Computed values

crystal	symmetry	system	method	remark	theoretical VBM–CBM gap [eV]	measured
C26H26Br2N2O3	P-1	-	HISS	-	1.7	-
Ge2S3Sn4Te3	P2/m, no. 10	under an applied pressure of 3 GPa	HSE06 hybrid DFT	-	0.0	-
GeIr	Pnma, no. 62	under +1.8% shear between [100] and [001]	r2SCAN meta-GGA	-	0.0	unstrained GeIr (Pnma): band gap = 0 eV (a metal, no gap)
Hf4Ru3Zn	P4/mmm, no. 123	under an applied pressure of 4 GPa	DFT-LDA	-	0.0	-
La6Se8Y	Fm-3m, no. 225	-	HSE06 hybrid DFT	-	0.0	-
AlIr2Ti	Fm-3m, no. 225	-	GW (G0W0 from PBEsol)	-	0.0	-
Cr4MoN3	P63/mmc	-	r2SCAN meta-GGA	not the ground state; doubtful	0.0	-
Eu3SnTe5Zn	R3m, no. 160	-	r2SCAN meta-GGA	-	0.0	-
L10 RhV	-	under +3.38% shear between [110] and [001]	GW (G0W0 from PBEsol)	-	0.0	-
B4Ta3	Immm, no. 71	+2.4% equibiaxial strain in (001)	GGA-PBEsol	-	0.0	-
AgAuCaO2	C2/c	-	WC	-	1.3	-
Hg3SeTe2	Cc, no. 9	-	mBJ	-	0.0	-
CaSnCl4	C2/m	+1.2% biaxial strain in the (100) plane	HSE06 hybrid DFT	-	3.8	-
lithium niobite	P6_3/mmc, no. 194	uniaxially strained by -1.5% along [1-100]	B3PW91	-	2.8	-
Ba3GaAlSn2	Imm2	-	HSE06 hybrid DFT	-	0.0	-
hcp copper	-	ε_biax = +4.5% in the (0001) plane, all other strains zero	sX-LDA	-	0.0	unstrained Cu (Fm-3m): band gap = 0 eV (a metal, no gap)